Compound; Space group; System; Theory; Computed energy gap [eV]; experimental value
monoclinic GaTe; -; -; rev-vdW-DF2; 0.75; band gap 1.66 eV (monoclinic layered, photoluminescence)
trigonal BaCu2GeS4; P3121; on the r2SCAN structure; G₀W₀@HSE06; 2.81; band gap 2.47 eV (powder)